DFT results

ordered PbBr0.5Cl1.5 in P3m1 was studied in r2SCAN+rVV10, where its volume equals 31.6 Å3/atom.
RbNiInBr6 in P312 was studied in r2SCAN+U+rVV10, where its volume equals 33.3 Å3/atom.
Within r²SCAN, Hf2Pt3 in I4/mmm is found to have a volume of 17.6 Å3/atom.
ThCe2O6 in Immm was studied in r²SCAN, where its volume equals 13.8 Å3/atom.
Within r²SCAN, SrMg2Ag3 in Cmcm is found to have a volume of 24.0 Å3/atom.
Within r²SCAN, GaZn4Ag3Sr2 in P-4m2 is found to have a volume of 21.4 Å3/atom.
Bi4EuSr in Amm2 was studied in r2SCAN+rVV10, where its volume equals 32.3 Å3/atom.
C16H12N2O5Zn in P2_1 was studied in r2SCAN+rVV10, where its volume equals 9.7 Å3/atom.
Within r2SCAN+rVV10, C12H19Cl3N2O in P1 is found to have a volume of 9.6 Å3/atom.
Within r²SCAN, Pd2BaSi2 in Cmcm is found to have a volume of 22.6 Å3/atom.
Within r²SCAN, InPt2GdSi in P4/nmm is found to have a volume of 19.3 Å3/atom.
Within r²SCAN, Pd3Sc2Si in P6_3/mmc is found to have a volume of 16.4 Å3/atom.
Zr2As2O12S in Cc was studied in r²SCAN, where its volume equals 16.6 Å3/atom.
TmKCl4 in C2/c was studied in r2SCAN+rVV10, where its volume equals 31.5 Å3/atom.
Ca2Ba7 in P-62m was studied in r²SCAN, where its volume equals 61.5 Å3/atom.
C13H11ClO3 in P21 was studied in r2SCAN+rVV10, where its volume equals 9.6 Å3/atom.
Within r²SCAN, KYTiO4 in Pbcm is found to have a volume of 13.4 Å3/atom.
Au2CdF8 in P4/mcc was studied in r²SCAN, where its volume equals 15.5 Å3/atom. In the lab, Au2CdF8 (P4/mcc) shows a volume of 15.55 Å³/atom (diffraction).
Sc5MgAg6 in Immm was studied in r²SCAN, where its volume equals 19.6 Å3/atom.
MgIn12Sn6 in R-3 was studied in r²SCAN, where its volume equals 27.3 Å3/atom.
Rb3LaP2O8 in P-3m1 was studied in r²SCAN, where its volume equals 17.4 Å3/atom.
Within r²SCAN, SnMgBa3 in P2_1/c is found to have a volume of 43.1 Å3/atom.
Ba2ZnAl4Si3 in P-4m2 was studied in r²SCAN, where its volume equals 21.8 Å3/atom.
Within r²SCAN, Pt2NiCo5 in Pbam is found to have a volume of 12.1 Å3/atom.
Within r2SCAN+rVV10, CuRb3Cl5 in Ibam is found to have a volume of 29.4 Å3/atom.
Within r²SCAN, Ru2Dy3Ge3 in Cmcm is found to have a volume of 19.9 Å3/atom.
Within r²SCAN, Zr3C2Sb in P6_3/mmc is found to have a volume of 16.3 Å3/atom.
BiNiO3 in P-1 was studied in r2SCAN+U, where its volume equals 11.8 Å3/atom.
La6CSe3S2 in C2/m was studied in r2SCAN+rVV10, where its volume equals 26.0 Å3/atom.
CuSmSi in P6_3/mmc was studied in r²SCAN, where its volume equals 19.6 Å3/atom. In the lab, it shows a volume of 19.39 Å³/atom (diffraction).
Within r²SCAN, NpPdLi2O6 in R3 is found to have a volume of 10.9 Å3/atom.
Within r2SCAN+rVV10, C3H16Cd2N2O14S3 in P-1 is found to have a volume of 9.1 Å3/atom. Measurements on it find a volume of 9.49 Å³/atom (293 K, diffraction).